First-principles data

| Crystal | Symmetry | Case | Functional | Result | lab value |
|---|---|---|---|---|---|
| NaNiInF$_6$ | P321, #150 | - | r2SCAN | largest local magnetic moment (spin contribution) 1.780 μB | - |
| VMoO$_5$ | - | 2D sheet, uniaxial ΔL/L$_0$ = -2% along the in-plane direction orthogonal to a shortest lattice vector | HSE03 | largest local magnetic moment (spin contribution) 0.643 μB | - |
| HfTi$_2$VO$_8$ | Cmmm, #65 | - | PBE | largest local magnetic moment (spin contribution) 0.727 μB | - |
| CdCoBr$_4$ | - | 2D sheet, biaxially strained in plane by -1% | PBE | largest local magnetic moment (spin contribution) 2.486 μB; average in-plane stress (tensile positive) -0.440 N/m; density of states N(E) averaged over approximately E$_F$ ± 0.2 eV 1.115 states/eV per atom; spin polarisation near the Fermi level -99.25 % | - |
| Eu5Sn2P6 | Pbam | - | PBE+U | largest local magnetic moment (spin contribution) 6.730 μB | - |
| BaFe$_2$P$_2$O$_8$ | P-1, #2 | - | r2SCAN | largest local magnetic moment (spin contribution) 3.647 μB | BaFe2P2O8 (R-3): ordered moment 5 μB (for Fe, powder neutron diffraction) |
| MnZnS$_2$ | Cm, #8 | (010) biaxial strain, ε = +0.75% | PW91 | largest local magnetic moment (spin contribution) 4.322 μB | - |
| Ni2Ti4O9F2 | C2/m | - | r2SCAN | largest local magnetic moment (spin contribution) 1.690 μB | - |
| HfZrMo$_2$O$_8$ | C222, #21 | - | HSE06 | largest local magnetic moment (spin contribution) 1.153 μB | - |
| CaCo2B2O7 | R3c | - | r2SCAN | largest local magnetic moment (spin contribution) 2.960 μB | - |
| Ba4RuCoO8 | Cmmm | - | r2SCAN | largest local magnetic moment (spin contribution) 2.040 μB | - |
| MnTe | P6$_3$/mmc, #194 | - | LDA | largest local magnetic moment (spin contribution) 4.184 μB | ordered moment 5 μB (NiAs type, for Mn) |